{"formula": "TiRh2Al3(1 1 0) surface", "sg": "P4/mmm", "case": "4.2 Å film", "xc": "DFT (PBEsol)", "calculated band-gap energy [eV]": 0.00}
{"formula": "Mg3ScNi4(1 1 0) surface", "sg": "P4/mmm", "case": "10.9 Å film", "xc": "GAM", "calculated band-gap energy [eV]": 0.00}
{"formula": "ScRh2Si2(1 0 0) surface", "sg": "I4/mmm", "case": "5.9 Å film", "xc": "HSE06 hybrid DFT", "calculated band-gap energy [eV]": 0.00}
{"formula": "Cd4ZnSeTe4(0 1 0) surface", "sg": "Cm", "case": "8.9 Å film", "xc": "HSE06 hybrid DFT", "calculated band-gap energy [eV]": 2.25}
{"formula": "ScPdSi(11-20) surface", "sg": "P-6m2", "case": "10.6 Å film", "xc": "r2SCAN+SOC", "calculated band-gap energy [eV]": 0.00, "experiment": "bulk ScPdSi (Pnma): band gap 0 eV (a metal, no gap)"}
{"formula": "zinc indium sulfide", "sg": "R3m", "case": "two-dimensional structure, 2 layers", "xc": "r2SCAN+D3(BJ)", "calculated band-gap energy [eV]": 0.00, "experiment": "ZnIn2S4 (hexagonal layered, P63mc): optical gap 2.98 eV (few layers, 2 layers, optical absorption)"}
{"formula": "FePd2O6", "sg": "P-31m", "case": "two-dimensional structure, 1 layer", "xc": "rVV10", "calculated band-gap energy [eV]": 0.00}
{"formula": "Ta2WGe6", "sg": "C222", "case": "(001) surface, 6.7 Å film", "xc": "HSE06 hybrid DFT", "calculated band-gap energy [eV]": 0.00}
{"formula": "Ta6VFe(1 0 0) surface", "sg": "I4/mmm", "case": "11.2 Å film", "xc": "GAM", "calculated band-gap energy [eV]": 0.00}
{"formula": "Ba2SrPd(0 1 0) surface", "sg": "Immm", "case": "12.1 Å film", "xc": "HSE06 hybrid DFT", "calculated band-gap energy [eV]": 0.00}
{"formula": "Hg3ZnS4", "case": "film, in (010) orientation,, about 8 Å thick (on the ordered crystal's own axes), with Se for the outermost S", "xc": "HSE06 hybrid DFT", "calculated band-gap energy [eV]": 1.80}
{"formula": "Ti6WO12", "sg": "R-3", "xc": "r2SCAN+D3(BJ)", "calculated band-gap energy [eV]": 0.00}
{"formula": "YTeBr", "sg": "Pmmn", "case": "two-dimensional structure, 2 layers", "xc": "HSE06+D3", "calculated band-gap energy [eV]": 2.11}
{"formula": "HfTi2MoN4(11-20) surface", "sg": "P-3m1", "case": "5.9 Å film", "xc": "r2SCAN meta-GGA", "calculated band-gap energy [eV]": 0.00}
{"formula": "In2GaAs3(1 1 0) surface", "sg": "C2221", "case": "11.3 Å film", "xc": "HSEsol", "calculated band-gap energy [eV]": 1.23}
{"formula": "RbNaCdO2", "case": "film, in (001) orientation,, about 7 Å thick (on the ordered crystal's own axes), with K for the outermost Rb", "xc": "HISS", "calculated band-gap energy [eV]": 3.28}
{"formula": "Y3PSb2", "sg": "Fmmm", "xc": "HSE06 hybrid DFT", "calculated band-gap energy [eV]": 0.00}
{"formula": "MgTl2SiTe2Se2", "sg": "C2", "xc": "DFT-LDA", "calculated band-gap energy [eV]": 0.20}
{"formula": "TaOsSb(1 1 0) surface", "sg": "F-43m", "case": "13.1 Å film", "xc": "r2SCAN meta-GGA", "calculated band-gap energy [eV]": 0.00}
{"formula": "ThRuSi3(1 0 0) surface", "sg": "I4mm", "case": "8.4 Å film", "xc": "HSE06 hybrid DFT", "calculated band-gap energy [eV]": 0.00}
{"formula": "Mo2Ru4CuAl(11-20) surface", "sg": "R-3m", "case": "6.4 Å film", "xc": "HSE06 hybrid DFT", "calculated band-gap energy [eV]": 0.00}
{"formula": "KTlO2", "sg": "R-3m", "case": "(11-20) surface, 3.4 Å film", "xc": "DFT (PBEsol)", "calculated band-gap energy [eV]": 1.57}
{"formula": "NbS2F2", "sg": "P-1", "xc": "HSE06+D3", "calculated band-gap energy [eV]": 2.80}
{"formula": "MgScHfFe", "sg": "P4mm", "case": "(110) surface, 8.6 Å film", "xc": "HSE12+SOC", "calculated band-gap energy [eV]": 0.00}